Simulation summary

DFT (PBEsol) gives Nb3CrAl2C2 in #156 a formation energy of -0.46 eV per atom.
DFT (PBEsol) predicts that Sn2Hg2SeTe3 in #139 has a formation energy of -0.20 eV per atom.
DFT (PBEsol) gives MgAl2Se2S2 in #5 a formation energy of -1.05 eV per atom.
DFT-LDA predicts that YZrSbO6 in #162 (remark: doubtful: it includes the strain energy of another functional's geometry) has a formation energy of -3.05 eV per atom.
DFT (r2SCAN) gives ScCuHfSe4 in #74 a formation energy of -1.43 eV per atom.
DFT-LDA gives PtTe2 in P63mc (remark: doubtful: it includes the strain energy of another functional's geometry) a formation energy of -0.38 eV per atom. Measurements on PtTe2 (P-3m1) find a formation enthalpy of -81 kJ/mol (powder, 298.15 K, calorimetry).
OFR2 gives TiVIr6 in #187 a formation energy of -0.61 eV per atom.
DFT (PBEsol) gives HgZn2Te3 in #9 a formation energy of -0.32 eV per atom.